[HSE06] Pb5SrTe6 [C2/m, #12], +3% biaxial strain in the (010) plane: calculated band gap = 1.5 eV
[r2SCANh] Cd3S2Te2Zn [P3m1, #156], at 4.5 GPa: calculated band gap = 1.1 eV
[r²SCAN] S2Sb3 [I4/mmm, #139]: calculated band gap = 0.0 eV
[LDA] AuAsO2 [P21/m]: calculated band gap = 1.1 eV
[r2SCAN+D3(BJ)] Al2Mg2S3Te2 [P-3m1, #164], -1.6% biaxial strain in the (0001) plane: calculated band gap = 2.5 eV
[HSE06] NaAgPtH6 [P312]: calculated band gap = 2.7 eV
[GW (G0W0@r2SCAN)] Mg2CdZn2Se5 [R3m], +1.5% biaxial strain in the (0001) plane, other dimensions held: calculated band gap = 2.4 eV
[r²SCAN] Zr2TiSnS6Se2 [Cm]: calculated band gap = 0.0 eV
[HSEsol] AlCuW [Fmmm, #69]: calculated band gap = 0.0 eV
[HSE06] BaCaF4 [I41/amd, #141]: calculated band gap = 8.7 eV
[GGA-PBEsol] AsK4Na2P [P-6m2, #187], on the lattice of K4Na2PSb: calculated band gap = 0.2 eV
[GLLB-SC] CaHfO3 [R-3c]: calculated band gap = 7.6 eV
[MN15] InAl3P3As [Pmm2]: calculated band gap = 3.2 eV
[r²SCAN] rutile IrO2, +1% uniaxial strain along [100]: calculated band gap = 0.0 eV; vs experiment: unstrained IrO2 (rutile, P42/mnm): band gap = 0 eV (metallic, no gap)
[HSE06] AlAs2Ga6P5 [R3m, #160]: calculated band gap = 2.0 eV
[HSE06] Al3AsInN3 [Pm, #6]: calculated band gap = 0.0 eV
[ωB97X] As2BaP [C2/m, #12]: calculated band gap = 5.2 eV
[rSCAN] CN2Zn [R-3m, #166]: calculated band gap = 2.6 eV; vs experiment: CN2Zn (I-42d): band gap = 4.32 eV (indirect gap)
[r2SCANh] Pb3S2Se [C2/c, #15]: calculated band gap = 1.1 eV
[r2SCAN+D3(BJ)] CH3Cl [Cmc21, #36], at 1.5 GPa: calculated band gap = 6.1 eV
[LDA] AsGaS4 [I-4, #82]: calculated band gap = 1.6 eV
[r2SCAN0] Mg2Si [Fm-3m, #225], +3% biaxial strain in the (110) plane, other dimensions held: calculated band gap = 1.2 eV; vs experiment: unstrained Mg2Si (antifluorite, Fm-3m): band gap = 0.77 eV (0 K, indirect)
[HSE06] Se2Sr [C2/c, #15]: calculated band gap = 1.5 eV
[GGA-PBEsol] Ga4HfSc3Ta4 [I4mm, #107], -4.5% uniaxial strain along [100]: calculated band gap = 0.0 eV